Simulation summary

Sb<sub>3</sub>GaSe<sub>4</sub>Te<sub>2</sub>, phosphorus atom occupying a selenium lattice site (site 1 of 4) in a sheet, 1/8 substitution; GGA-PBE; lattice parameter a 4.052 angstrom; b lattice parameter 6.914 angstrom; height difference Δz between the highest and lowest atoms 7.696 angstrom; mean dopant–nearest-neighbour distance 2.404 angstrom; change in the in-plane area per atom 1.181 %
HfZrS<sub>3</sub>Se in Pm, #6, phosphorus atom occupying a sulfur lattice site (site 3 of 3), 1/12 substitution; PBE+D3(BJ); lattice parameter a 5.793 angstrom; b lattice parameter 3.638 angstrom; lattice constant c 6.297 angstrom; doped-site bond distance d<sub>avg</sub>, averaged over the 3 nearest neighbours 2.557 angstrom; change in cell volume per atom -1.215 %
ZrN in I4/mmm, #139, carbon atom occupying a nitrogen lattice site, 12.5% C doping, -0.75% biaxial strain in the (001) plane; GGA-PBE; lattice parameter a 3.224 angstrom; lattice constant c 4.631 angstrom; doped-site bond distance d<sub>avg</sub>, averaged over the 6 nearest neighbours 2.274 angstrom; change in cell volume per atom 0.496 %
Ba<sub>2</sub>BiNbO<sub>6</sub> in I4/m, #87; GGA-PBEsol; lattice parameter a 5.982 angstrom; lattice constant c 8.645 angstrom; calculated density 7.221 g/cm³; mean nearest-neighbour distance 2.173 angstrom; average distance between Ba and its 8 nearest neighbours 2.864 angstrom
Hf<sub>3</sub>Si<sub>3</sub>N<sub>8</sub> in R-3m, #166; GGA-PBE; lattice parameter a 5.921 angstrom; lattice constant c 15.19 angstrom
WMoSSe<sub>3</sub> in P3m1, #156; rev-vdW-DF2; lattice parameter a 3.269 angstrom; lattice constant c 12.88 angstrom
NbW<sub>3</sub>Se<sub>8</sub> in P-6m2, #187, arsenic atom occupying a selenium lattice site (site 2 of 4), 1/24 substitution; r2SCAN+rVV10; lattice parameter a 3.345 angstrom; lattice constant c 25.94 angstrom; doped-site bond distance d<sub>avg</sub>, averaged over the 3 nearest neighbours 2.531 angstrom; change in cell volume per atom -0.372 %
HgInAlTe4 in I-4; GGA-PBEsol; lattice parameter a 6.128 angstrom; lattice constant c 12.25 angstrom
Ga4Al3P7 in R3m; GGA-PBE; lattice parameter a 3.893 angstrom; lattice constant c 66.73 angstrom
NbSiC<sub>2</sub> in Pm, #6; r²SCAN; lattice parameter a 5.932 angstrom; b lattice parameter 3.208 angstrom; lattice constant c 12.63 angstrom; β angle of the conventional unit cell 91.82 degrees
V<sub>2</sub>Si<sub>3</sub>C<sub>5</sub> in P3m1, #156, gallium atom occupying a silicon lattice site (site 2 of 3), 1/12 substitution; GGA-PBE; lattice parameter a 3.137 angstrom; lattice constant c 12.94 angstrom; doped-site bond distance d<sub>avg</sub>, averaged over the 4 nearest neighbours 2.019 angstrom; change in cell volume per atom 0.913 %
RhPt<sub>2</sub> in P-3m1, #164, palladium atom occupying a rhodium lattice site, +1.5% biaxial strain in the (0001) plane (cubic {111}), 1 in 9 substituted; GGA-PBE; lattice parameter a 2.819 angstrom; lattice constant c 6.701 angstrom; doped-site bond distance d<sub>avg</sub>, averaged over the 12 nearest neighbours 2.794 angstrom; change in cell volume per atom 0.215 %
ScCl<sub>3</sub> in R-3, #148, sulfur atom occupying a chlorine lattice site, biaxial ε<sub>∥</sub> = +1.5% on (0001), doping level 1/24; PBE+D3(BJ); lattice parameter a 6.447 angstrom; lattice constant c 17.58 angstrom; doped-site bond distance d<sub>avg</sub>, averaged over the 2 nearest neighbours 2.555 angstrom; change in cell volume per atom -0.239 %
MgTi<sub>2</sub>O<sub>4</sub> in I4<sub>1</sub>/amd, #141; r²SCAN; lattice parameter a 5.984 angstrom; lattice constant c 8.462 angstrom
4H hexagonal Ag; GGA-PBE; lattice parameter a 2.919 angstrom; lattice constant c 9.669 angstrom; calculated density 10.04 g/cm³; mean nearest-neighbour distance 2.919 angstrom; shortest interatomic distance 2.919 angstrom; vs observed: a = 2.886, c = 10 Å (diffraction); Ag (cubic close-packed, Fm-3m): density 10.5 g/cm³
WTiIr<sub>2</sub>O<sub>8</sub> in Immm, #71; GGA-PBEsol; lattice parameter a 6.116 angstrom; b lattice parameter 6.454 angstrom; lattice constant c 6.519 angstrom; calculated density 9.604 g/cm³; mean nearest-neighbour distance 1.953 angstrom; shortest interatomic distance 1.942 angstrom
Ba2CuO2Se in P4/mmm, Cl substituting for O, 1 in 8; GGA-PBE; lattice parameter a 4.164 angstrom; lattice constant c 7.572 angstrom; doped-site bond distance d<sub>avg</sub>, averaged over the 2 nearest neighbours 2.252 angstrom; change in cell volume per atom 3.889 %
ZrTiN<sub>2</sub> in P3m1, #156, tungsten atom occupying a zirconium lattice site, 1/9 substitution; GGA-PBEsol; lattice parameter a 3.027 angstrom; lattice constant c 5.261 angstrom; doped-site bond distance d<sub>avg</sub>, averaged over the 6 nearest neighbours 2.156 angstrom; change in cell volume per atom -1.067 %
Ga<sub>3</sub>AlO<sub>6</sub> in R3, #146, silicon atom occupying an aluminum lattice site, 1/4 substitution; GGA-PBEsol; lattice parameter a 4.966 angstrom; lattice constant c 13.37 angstrom; doped-site bond distance d<sub>avg</sub>, averaged over the 6 nearest neighbours 1.829 angstrom; change in cell volume per atom 0.956 %
Si3C in P3m1, B substituting for C, 1 in 9; GGA-PBEsol; lattice parameter a 3.380 angstrom; lattice constant c 5.917 angstrom; doped-site bond distance d<sub>avg</sub>, averaged over the 4 nearest neighbours 2.045 angstrom; change in cell volume per atom 0.956 %
Ta<sub>2</sub>Nb<sub>3</sub>N<sub>5</sub> in Amm2, #38; GGA-PBE; lattice parameter a 2.889 angstrom; b lattice parameter 14.79 angstrom; lattice constant c 5.122 angstrom
HfNbC<sub>2</sub> in P-6m2, #187; GGA-PBE; lattice parameter a 3.210 angstrom; lattice constant c 5.313 angstrom; calculated density 10.35 g/cm³; mean nearest-neighbour distance 2.265 angstrom; shortest interatomic distance 2.249 angstrom
Ga<sub>2</sub>AlN<sub>3</sub> in Cm, #8, sulfur atom occupying a nitrogen lattice site (site 5 of 6), dopant: S, 8.33%; GGA-PBE; lattice parameter a 12.03 angstrom; b lattice parameter 3.244 angstrom; lattice constant c 7.735 angstrom; doped-site bond distance d<sub>avg</sub>, averaged over the 4 nearest neighbours 2.296 angstrom; change in cell volume per atom 6.541 %
Ta<sub>3</sub>Ga<sub>2</sub> in P4/mbm, #127, silicon atom occupying a gallium lattice site, dopant: Si, 12.5%; GGA-PBE; lattice parameter a 6.876 angstrom; lattice constant c 3.519 angstrom; doped-site bond distance d<sub>avg</sub>, averaged over the 9 nearest neighbours 2.640 angstrom; change in cell volume per atom -0.706 %
Ga<sub>2</sub>NP in P3m1, #156, silicon atom occupying a gallium lattice site (next to 1 N), dopant: Si, 25%; GGA-PBE; lattice parameter a 3.575 angstrom; lattice constant c 5.747 angstrom; mean dopant–nearest-neighbour distance 1.749 angstrom; change in cell volume per atom -1.454 %
W2C in Pbcn; GGA-PBE; lattice parameter a 4.750 angstrom; b lattice parameter 6.102 angstrom; lattice constant c 5.231 angstrom; vs observed: a = 4.719, b = 6.017, c = 5.181 Å (single crystal, single-crystal X-ray diffraction, on the paper's own axes)
ZrSnS<sub>2</sub>Se<sub>2</sub> in Pm, #6; PBE+D3(BJ); lattice parameter a 5.940 angstrom; b lattice parameter 3.697 angstrom; lattice constant c 6.568 angstrom; calculated density 4.975 g/cm³; mean nearest-neighbour distance 2.585 angstrom; β angle of the conventional unit cell 91.30 degrees
Li4GeO4 in Cmcm, Al substituting for Ge, 1 in 4; GGA-PBEsol; lattice parameter a 7.817 angstrom; b lattice parameter 7.337 angstrom; lattice constant c 6.007 angstrom; doped-site bond distance d<sub>avg</sub>, averaged over the 4 nearest neighbours 1.775 angstrom; change in cell volume per atom -0.054 %
Hf<sub>2</sub>ZrSe<sub>3</sub>Te<sub>3</sub> in P3m1, #156; PBE+D3(BJ); lattice parameter a 3.799 angstrom; lattice constant c 19.11 angstrom
TiSnTe4 in P3m1, Ga substituting for Sn, 1 in 4; PBE+D3(BJ); lattice parameter a 3.886 angstrom; lattice constant c 12.81 angstrom; doped-site bond distance d<sub>avg</sub>, averaged over the 6 nearest neighbours 2.800 angstrom; change in cell volume per atom -1.881 %
SrCaSTe in R3m, #160; GGA-PBE; lattice parameter a 4.382 angstrom; lattice constant c 21.70 angstrom; calculated density 3.969 g/cm³; mean nearest-neighbour distance 3.036 angstrom; shortest interatomic distance 2.973 angstrom
CuPt-ordered InGaP<sub>2</sub> in R3m, #160; GGA-PBE; lattice parameter a 4.053 angstrom; lattice constant c 19.93 angstrom